GGA-PBEsol gives K2TlTaSe4 in I-42m (-3.6% biaxial strain in the (001) plane) a V/N of 28.9 Å3/atom.
HSE06+D3(BJ) predicts that MgZn2Cl6 in C2/m has a V/N of 21.0 Å3/atom.
Measurements on PdTe (P63/mmc) find a volume of 21.17 Å³/atom (diffraction). r2SCAN+SOC gives palladium monotelluride in Cmcm a V/N of 23.2 Å3/atom.
LDA gives CaHfIr2Al in I-4m2 a V/N of 19.1 Å3/atom.
LDA predicts that ZrIr2In in I4/mmm has a V/N of 16.5 Å3/atom.
PET-OMAD-S (machine-learned potential) predicts that RhAsSe in P2_13 (at 20 GPa) has a V/N of 15.5 Å3/atom.
HISS predicts that PdPt2Cu in P4/mmm has a V/N of 14.2 Å3/atom.
HSE gives Nb2GaC MAX phase in P63/mmc (-0.75% biaxial strain in the (0001) plane) a V/N of 14.2 Å3/atom.
Experiment gives In (I4/mmm) a volume of 26.14 Å³/atom (diffraction). GAM predicts that In in Cmcm (remark: doubtful: it relaxed to a cell whose proportions differ from the given one's by over 8%) has a V/N of 27.6 Å3/atom.
rSCAN predicts that ScAuZnAl in F-43m has a V/N of 16.9 Å3/atom.
In the lab, SnCu (P63/mmc) shows a volume of 19.33 Å³/atom (diffraction). vdW-DF-cx predicts that NiAs-type SnCu has a V/N of 18.5 Å3/atom.
r²SCAN predicts that In4SiO8 in C2/m has a V/N of 13.0 Å3/atom.
Experiment gives unstrained Fe3Si (Fm-3m) a volume of 11.34 Å³/atom (diffraction). r2SCAN+rVV10 predicts that Fe3Si in Fm-3m (-3.6% uniaxial strain along [110]) has a V/N of 11.1 Å3/atom.
rVV10 predicts that MgAcGeBr in R-3m (at 0.5 GPa) has a V/N of 30.6 Å3/atom.
r²SCAN predicts that La2CuAuZn4SnGe in Amm2 has a V/N of 20.4 Å3/atom.
HSE predicts that FrRb3Te2 in P-4m2 has a V/N of 55.1 Å3/atom.
Experimentally, ZrGeO4 (I41/a) has a volume of 10.41 Å³/atom (diffraction). rigid-ion Morse (force field) gives ZrGeO4 in Cmmm a V/N of 11.1 Å3/atom.
optB88-vdW gives elemental nitrogen in C222_1 (at 2 GPa) a V/N of 15.8 Å3/atom.
GGA-PBEsol predicts that In4P3Sb in R3m has a V/N of 27.5 Å3/atom.
PET-OMat-S (machine-learned potential) predicts that CsLiTe in Pnma has a V/N of 41.1 Å3/atom.
PET-OMat-S+D3(BJ) (machine-learned potential) gives KMgCuS2 in P2/c a V/N of 22.2 Å3/atom.
As measured, Sn2S3 (Pnma) has a volume of 23.34 Å³/atom (diffraction). rVV10 gives ditin trisulfide in P-3m1 a V/N of 24.2 Å3/atom.
HSE predicts that Cs2TeS2 in Cmc2_1 has a V/N of 38.0 Å3/atom.
MACE-MPA-0+D3(BJ) (machine-learned potential) gives dialuminum trisulfide in C2/m a V/N of 21.8 Å3/atom.